Simulation summary

| formula | symmetry | system | method | remark | result | expt. |
|---|---|---|---|---|---|---|
| ferroelectric orthorhombic ZrO2 | - | -2.4% [100] uniaxial strain | GGA-PBEsol | - | energy relative to the unstrained cell 6.312 meV/atom; uniaxial stress, positive in tension -7.584 GPa | - |
| MnCoNi2 | Pmmm | - | GGA-PBEsol | - | lattice constant a 2.465 Å; lattice constant b 3.501 Å; lattice constant c 4.948 Å; density 8.992 g/cm³; mean distance to the nearest neighbour 2.440 Å | - |
| Ga5InY2 | I4/mmm, No. 139 | constrained to the Y2Al5In lattice | GGA-PBE | - | shear modulus (Hill average) 33.23 GPa; Young's modulus (Hill average) 85.73 GPa; elastic constant C11 121.3 GPa; elastic constant C12 44.67 GPa; elastic constant C13 42.18 GPa; elastic constant C33 112.2 GPa | - |
| Zn2SeS | P3m1, No. 156 | P3m1-type order, 38% pairs of dissimilar atoms | PBE+D4 | doubtful: it includes the strain energy of another functional's geometry | energy relative to the P3m1 order with 25% unlike pairs -1.238 meV/atom | - |
| CrN | I4/mmm | - | HSE03 | - | largest spin moment on one atom 2.672 μB | CrN (phase not stated): ordered moment 2.36 μB (for Cr, 4.2 K, low-temperature distorted phase, neutron diffraction) |
| NbSn2VTe8 | P2/m, No. 10 | - | PBE+D3(BJ) | - | mean distance from the Te site to its 3 nearest neighbours 2.856 Å | - |
| GaZn2Si | Fm-3m, No. 225 | at a pressure of 8 GPa | LDA | doubtful: the k-mesh, or the interpolation on it, may be too coarse | density of states within about 0.2 eV of the Fermi level 0.406 states/eV per atom; mean Fermi velocity 11.10 10⁵ m/s | - |
| rutile GeO2 | P42/mnm | - | PBE+D3 | - | volume 9.7 Å³ per atom | volume 9.21 Å³/atom (diffraction) |
| PbAgN | P6_3mc, No. 186 | constrained to the AgSnN lattice | GGA-PBEsol | doubtful | density of states within about 0.2 eV of the Fermi level 0.102 states/eV per atom | - |
| 2H-AlCuO2 | P6_3/mmc, No. 194 | - | GGA-PBEsol | without LO-TO splitting | top optical phonon 835 cm⁻¹ | AlCuO2 (delafossite, R-3m): highest zone-centre phonon 767 cm⁻¹ (powder, Raman spectroscopy) |
| cubic perovskite BaRuO3 | Pm-3m | - | rSCAN | - | net moment 0.46 μB per atom | saturation moment per atom 0.16 μB (3C cubic perovskite) |
| Mo3HfN4 | P-3m1, No. 164 | under +2.25% shear between [1-100] and [0001] | GGA-PBE | - | density of states within about 0.2 eV of the Fermi level 0.364 states/eV per atom | - |
| 15R-SiC | R3m, No. 160 | +2.4% biaxial strain in (0001), no Poisson relaxation | GGA-PBEsol | - | lowest optical phonon at the zone centre (negative if imaginary) 161.3 cm⁻¹; mean electronic relative permittivity 7.335; long-wavelength refractive index (mean over directions) 2.708; birefringence (extraordinary less ordinary index) 0.015 | SiC (15-layer polytype, R3m): size of the birefringence 0.0474 (doped, at 584 nm, interference fringes in a prism); unstrained SiC (15R, R3m): electronic permittivity 6.52 (in the basal plane, 300 K), refractive index 2.69 (at 589.5 nm, along c, 300 K) |
| BiGa | P6_3/mmc, No. 194 | - | r²SCAN | doubtful: it includes the strain energy of another functional's geometry | energy of formation 0.18 eV per atom | - |
| Sb2O5 | P2_1/c, No. 14 | - | B3LYP | - | computed smallest direct gap 2.093 eV | - |
| ZnNa3Cl5 | I4/mcm, No. 140 | - | GGA-PBEsol | - | energy of formation -1.54 eV per atom | - |
| InScN2 | P4/mmm, No. 123 | +1% [110] uniaxial strain | WC | - | mean electron mass 0.10 electron masses | - |
| Ca3SiS | Imma, No. 74 | - | r²SCAN | - | volume 28.3 Å³ per atom | - |
| beta-Sn3N4 | P6_3/m, No. 176 | +3% [0001] uniaxial strain | PET-MAD-S 1.6 (machine-learned potential) | - | energy relative to the unstrained cell 9.616 meV/atom; uniaxial stress, positive in tension 6.124 GPa | - |
| Mo4S3Se5 | P3m1, No. 156 | P3m1-type order, 25% pairs of dissimilar atoms | GFN1-xTB (tight binding) | doubtful: it relaxed to a cell whose proportions differ from the given one's by over 8% | volume 19.3 Å³ per atom | - |
| MoWSe4 | Pmma, No. 51 | -0.5% (001) biaxial strain | GFN1-xTB (tight binding) | - | computed smallest direct gap 1.351 eV | unstrained MoWSe4 (alloy, P63/mmc): smallest direct gap 1.6 eV (80 K, reflectance) |
| Ru | - | - | LDA+SOC | - | mean Fermi velocity 6.847 10⁵ m/s | - |
| Ca4Cr6CoO16 | I-4m2 | - | PBE+U | - | energy of formation -2.14 eV per atom | - |
| YGaAl2O6 | R32 | R3 order with 75% unlike pairs | GGA-PBE | - | mean electron mass 0.38 electron masses | - |